{"formula": "MgGeO3", "sg": "R32", "case": "on the lattice of MgSiO3", "xc": "B3PW91", "calculated direct band gap [eV]": 6.417, "measured": "unstrained MgGeO3 (Pbca): optical gap 5.68 eV (polycrystal, 295 K, diffuse reflectance)"}
{"formula": "CrGe2", "sg": "P6_222", "xc": "PBE0", "calculated direct band gap [eV]": 1.953}
{"formula": "Ca2PbBr6", "sg": "C2/m", "case": "biaxial ε∥ = +1.2%, (001) plane", "xc": "RS-DDH+SOC", "calculated direct band gap [eV]": 4.639}
{"formula": "ordered Mg0.4Cd0.6S", "sg": "R-3m", "case": "biaxial ε∥ = +1%, (10-10) plane", "xc": "hybrid DFT (HSE06)", "calculated direct band gap [eV]": 2.364}